First-principles data

- K2NaHfOF5 (I4mm, no. 107): HSE06+BSE ground-state direct-exciton binding energy 2.288 eV, E_X (lowest bright state) 5.167 eV, refractive index n at 589 nm with electron-hole interaction 1.556
- Ta4Co3Ni (Amm2, no. 38): DFT-PBEsol cell volume per atom 13.8 Å3/atom
- Ga5Al3Se5S3 (P3m1, no. 156), [1-100] axis strained uniaxially by -0.75%: DFT (LDA) theoretical electronic band gap 1.11 eV
- NbMoWReSe8 (Pmm2): HSE12 theoretical electronic band gap 0.00 eV
- MgZnSn2As4 (C2, no. 5): DFT-PBEsol (remark: doubtful: the gap is so narrow that the bands may be crossed or inverted) theoretical electronic band gap 0.13 eV
- YInOTe2 (P4/nmm, no. 129): DFT-PBEsol (remark: without LO-TO splitting) ω_max(Γ) 499 cm^-1
- Fe10CoPd (C2/m, no. 12), [010] axis strained uniaxially by +1%: EAM (force field) cell volume per atom 11.9 Å3/atom
- Ti2AlN (P6_3/mmc, no. 194): r²SCAN+rVV10 near-Fermi-level density of states (DOS, window half-width ≈ 0.2 eV) 0.441 states/eV per atom
- RhNiPt2Al4 (Imm2), on the lattice of RhNiCu2Al4: DFT-HSE06 theoretical electronic band gap 0.00 eV
- BaTiRuO6 (P-31m, no. 162): PBEsol+DMFT largest persistent d-electron local moment in the paramagnet 0.411 Bohr magnetons, maximum equal-time d-shell moment 1.724 Bohr magnetons, quasiparticle mass renormalization 1.124
- MgCdNi4Ga2 (Cmmm, no. 65), lattice fixed to that of MgCdPt4Ga2: DFT-r2SCAN near-Fermi-level density of states (DOS, window half-width ≈ 0.2 eV) 0.538 states/eV per atom
- K4Cu2AsSb (Amm2), -3% uniaxial strain along [100], other dimensions held: DD-RSH-CAM theoretical electronic band gap 2.06 eV
- Nb16CuPt (Cmmm, no. 65): DFT-PBEsol near-Fermi-level density of states (DOS, window half-width ≈ 0.4 eV) 0.957 states/eV per atom
- TiIrCuIn (F-43m): DFT-PBEsol cell volume per atom 15.3 Å3/atom
- 87R-SiC (R3m), +0.75% uniaxial strain along [1-100]: r²SCAN+D3(BJ) theoretical electronic band gap 2.30 eV; vs expt.: unstrained SiC (phase not stated): band gap 3.23 eV (one of several polytypes)
- V3Pd7 (C2/m, no. 12), in the ferromagnetic phase: DFT (LDA) near-Fermi-level density of states (DOS, window half-width ≈ 0.4 eV) 1.119 states/eV per atom, degree of spin polarisation around E_F 43.36 %, largest local spin magnetic moment μ_spin 1.258 Bohr magnetons
- PuCo2Si2 (Fmmm, no. 69), [100] axis strained uniaxially by +0.75%: DFT-PBEsol cell volume per atom 14.2 Å3/atom
- C9H5F3MoO3 (P1, no. 1): r²SCAN+D3(BJ) cell parameter along the b axis 6.466 Å, c-axis lattice parameter 6.773 Å, volumetric mass density 2.120 g/cm^3, average nearest-neighbor distance ⟨d_NN⟩ 1.196 Å, minimum distance from H to its nearest neighbors 1.077 Å, longest H bond length in the first coordination shell 1.078 Å; vs expt.: a = 6.453, b = 6.544, c = 6.785 Å (single crystal, 123 K, single-crystal X-ray diffraction, on the paper's own axes)
- MnV5Cr2 (I4/mmm): DFT-r2SCAN (remark: doubtful: a missing or small moment may come from starting with too little spin, or none) formation energy per atom -0.01 eV per atom
- La6Sn3O2 (I4/mmm, no. 139), (001) biaxial strain, ε = +0.8%: BEEF-vdW near-Fermi-level density of states (DOS, window half-width ≈ 0.4 eV) 0.639 states/eV per atom, strain energy E_s 1.265 meV/atom, average in-plane stress (tensile positive) 0.856 GPa
- Pd3Zn (Imm2, no. 44): MACE-MPA-0 (machine-learned potential) cell volume per atom 15.2 Å3/atom
- ZrRu2N (P4/nmm): DFT-HSE06 (remark: doubtful) softest optical mode frequency at q = 0 (negative if unstable) 95.66 cm^-1
- SrAgAs (P63/mmc): DFT (LDA) theoretical electronic band gap 0.00 eV
- CuPAsN (I2_12_12_1, no. 24): BEEF-vdW (remark: doubtful: it includes the strain energy of another functional's geometry) formation energy per atom 0.17 eV per atom